DFT results

| Compound | Space group | System | Method | Remark | Highest-frequency Γ mode without LO–TO splitting [cm⁻¹] | experiment |
|---|---|---|---|---|---|---|
| BaHfNCl | R3m | - | PET-MAD-S 1.6 (machine-learned potential) | without LO-TO splitting | 488 | - |
| ordered Ge$_{0.5}$Si$_{0.5}$O$_{2}$ | C222$_{1}$, #20 | biaxially strained by +1% in the (010) plane | DFT (PBEsol) | without LO-TO splitting | 1093 | - |
| HgZnSTe | R3m | - | DFT (PBE) | doubtful: the pseudopotential, basis or grid may have caused an error; without LO-TO splitting | 298 | - |
| Ag$_{2}$SrSi$_{2}$ | I4/mmm, #139 | biaxially strained by -2% in the (001) plane | DFT (PBEsol) | without LO-TO splitting | 410 | - |
| TiMoCoAl | Pmmm | +1.5% biaxial strain in the (010) plane | EAM (force field) | doubtful: it relaxed to a cell whose proportions differ from the given one's by over 8%; without LO-TO splitting | 293 | - |
| Fe$_{3}$Sb | Pm$\bar{3}$m, #221 | - | DFT (PBE) | without LO-TO splitting | 241 | - |
| Bi2Cd | I4/mmm | on the lattice of Bi2Pd | DFT-LDA | without LO-TO splitting | 136 | - |
| CrZr$_{2}$Hf | Pmmm, #47 | - | MACE-MPA-0 (machine-learned potential) | without LO-TO splitting | 137 | - |
| Cu$_{2}$Au | P$\bar{3}$m1, #164 | under uniaxial strain of -3% in the [0001] direction, other dimensions fixed | revPBE | without LO-TO splitting | 239 | - |
| niccolite (NiAs) | - | biaxially strained by -2% in the (0001) plane | MACE-MPA-0 (machine-learned potential) | without LO-TO splitting | 264 | - |
| WSe2 | R3m | on the lattice of WS2 | rVV10 | without LO-TO splitting | 305 | unstrained WSe2 (P63/mmc): highest zone-centre phonon = 310 cm⁻¹ (resonant Raman scattering) |
| Pb2SnHf3O9 | P-3m1 | - | DFT (PBEsol) | without LO-TO splitting | 841 | - |
| YB$_{5}$C | P4mm, #99 | - | MACE-MPA-0 (machine-learned potential) | without LO-TO splitting | 1332 | - |
| AlAgCaLi | F$\bar{4}$3m, #216 | at a pressure of 2.5 GPa | DFT (PBEsol) | without LO-TO splitting | 329 | - |
| wurtzite GaSb | P63mc | -1% biaxial strain in the (0001) plane | DFT (PBEsol) | without LO-TO splitting | 227 | GaSb (F-43m): highest zone-centre phonon = 226 cm⁻¹ (by Raman scattering, on a bulk sample) |
| InB2AlP4 | Amm2 | +2% uniaxial strain along [001] | DFT (PBEsol) | without LO-TO splitting | 653 | - |
| Ru2PdNiSi8 | P2/m | - | PET-OMat-S (machine-learned potential) | without LO-TO splitting | 363 | - |
| BN | Fmm2, #42 | under biaxial strain of +4.5% in the (010) plane, other dimensions fixed | GFN1-xTB (tight binding) | without LO-TO splitting | 1008 | unstrained BN (hexagonal, P63/mmc): highest zone-centre phonon = 1370 cm⁻¹ (Lorentz oscillator parameters from literature infrared data) |
| HfN | P6$_{3}$/mmc, #194 | under uniaxial strain of -0.8% in the [0001] direction | DFT (PBE) | without LO-TO splitting | 658 | - |
| Ga$_{2}$CuInO$_{4}$ | P$\bar{6}$m2, #187 | - | PET-OMAD-S (machine-learned potential) | without LO-TO splitting | 713 | - |
| VTiHfN$_{3}$ | P$\bar{3}$m1, #164 | - | PET-OMAD-S (machine-learned potential) | without LO-TO splitting | 615 | - |
| hcp Cu | - | biaxially strained by +3% in the (11$\bar{2}$0) plane | MEAM (force field) | without LO-TO splitting | 184 | - |
| SnZnN$_{2}$ | P2$_{1}$/c, #14 | - | SevenNet-l3i5 (machine-learned potential) | without LO-TO splitting | 628 | - |
| zinc-blende ScN | F-43m | - | DFT (PBEsol) | without LO-TO splitting | 502 | ScN (Fm-3m): highest zone-centre phonon = 340.7 cm⁻¹ (film, spectroscopic ellipsometry) |